Calculated properties

When MgGeN2 (R3m) (+0.8% biaxial strain in the (0001) plane) is calculated with r²SCAN, the frequency of the lowest Γ-point optical mode (negative values denote imaginary frequencies) is 164.8 cm⁻¹. We ran GGA-PBE on InGaPAs (Cm) (-1.5% biaxial strain in the (001) plane) and found that its volume is 24.5 Å³ per atom. When B2NP (Cmm2) is calculated with r²SCAN (remark: doubtful: it includes the strain energy of another functional's geometry), the formation energy is -0.32 eV atom⁻¹. We ran PET-OMat-S (machine-learned potential) on Mo4W2TaZr (R-3m) and found that its formation energy is -0.08 eV atom⁻¹. We ran SCAN on SiSn (P-3m1) and found that its N(E) within ~0.4 eV of EF is 0.138 states/eV per atom. When Ge4S2SeTe (Pmm2) is calculated with rev-vdW-DF2, the harmonic mean of the directional hole effective masses is 0.123 m_0. Experiment gives TiSi2 (Fddd) a volume of 14.14 Å³/atom (diffraction). We ran PET-MAD-S 1.6 (machine-learned potential) on C54 TiSi2 (Fddd) and found that its volume is 13.9 Å³ per atom. Experiment gives LaAlO3 (perovskite, R-3c) a band gap of 5.6 eV. When cubic lanthanum aluminate (Pm-3m) is calculated with r2SCAN+D4, the calculated minimum direct band gap is 4.148 eV. When CsCuMnF6 (C2/c) is calculated with r²SCAN, the largest single-site spin moment (m_max) is 3.710 μ_B. When beta-copper(I) chloride (+1% uniaxial strain along [1-100]) is calculated with PET-OMat-S+D3(BJ) (machine-learned potential), the energy relative to the unstrained structure is 0.137 meV per atom and the uniaxial normal stress (compression negative) is 0.242 GPa. When Si2CGe (P3m1) (+2% biaxial strain in the (10-10) plane) is calculated with GFN1-xTB (tight binding), the N(E) within ~0.2 eV of EF is 0.063 states/eV per atom, the energy relative to the unstrained structure is 9.800 meV per atom and the mean in-plane stress σ∥ (positive = tensile) is 4.574 GPa. We ran PBE0@PBE on a sheet of SnBiSbTe4 (-3% biaxial strain in its plane) and found that its valence band maximum below the vacuum level is 5.04 eV. We ran GGA-PBE on TiHfPb2S6 (Pmm2) (at 6 GPa) and found that its lattice parameter a is 4.766 Å, its b-axis lattice constant is 9.449 Å, its lattice parameter c is 4.966 Å, its density is 6.186 g/cc, its mean NN distance is 2.426 Å and its min. Ti–1NN distance is 2.154 Å. We ran PET-OMat-S (machine-learned potential) on Mg8S7Se (P3m1) (+0.5% uniaxial strain along [0001]) and found that its volume is 23.6 Å³ per atom. We ran GW (G0W0 from PBE) on AlBi2ScO6 (R3) (+3% biaxial strain in the (0001) plane) and found that its calculated bandgap is 3.75 eV. We ran PET-MAD-S 1.6 (machine-learned potential) on ZnCdSe2 (P-4m2) and found that its C44 is 29.00 GPa, its Poisson's ratio (Hill) is 0.326, its speed of sound (longitudinal, polycrystalline) is 3.890 km s⁻¹, its transverse sound velocity vt of the polycrystalline aggregate is 1.975 km s⁻¹ and its Debye temperature (elastic) is 223.6 K. When SnNiCuAg (F-43m) (+1.5% biaxial strain in the (001) plane, other dimensions held) is calculated with PET-MAD-S 1.6 (machine-learned potential), the energy relative to the unstrained structure is 5.376 meV per atom and the mean in-plane stress σ∥ (positive = tensile) is 3.726 GPa. Experiment gives unstrained WSe2 (P63/mmc) a static permittivity of 16 (in the basal plane). When 2H-WSe2 (P63/mmc) (-3.6% uniaxial strain along [0001]) is calculated with PBE+D3(BJ), the static dielectric constant is 14.2. When FeMnCs2S4 (Imm2) is calculated with optB88-vdW (remark: not the ground state), the largest single-site spin moment (m_max) is 2.219 μ_B. We ran GGA-PBE on InGaN2 (P4/mmm) (at 3 GPa) and found that its volume is 11.4 Å³ per atom. We ran GLLB-SC on Sn3GeSi2N8 (Pm) and found that its conduction-band effective mass is 0.27 m_0. When a two-dimensional structure of BiAgCl4 (on the lattice of NaBiCl4) is calculated with r²SCAN (remark: doubtful), the harmonic mean of the directional hole effective masses is 1.446 m_0. We ran MACE-MPA-0 (machine-learned potential) on Pb2TiTaO6 (P4/mmm) and found that its C44 is 65.07 GPa, its Poisson's ratio (Hill) is 0.306, its speed of sound (longitudinal, polycrystalline) is 5.217 km s⁻¹, its transverse sound velocity vt of the polycrystalline aggregate is 2.757 km s⁻¹ and its Debye temperature (elastic) is 387.5 K. Experiment gives unstrained ZnGeP2 (chalcopyrite, I-42d) an electronic permittivity of 10.07 and a refractive index of 3.1 (mid-infrared). When chalcopyrite-type zinc germanium phosphide (+1% uniaxial strain along [001]) is calculated with GGA-PBEsol, the frequency of the lowest Γ-point optical mode (negative values denote imaginary frequencies) is 93.16 cm⁻¹, the average high-frequency dielectric constant is 12.27 and the mean long-wavelength refractive index is 3.503.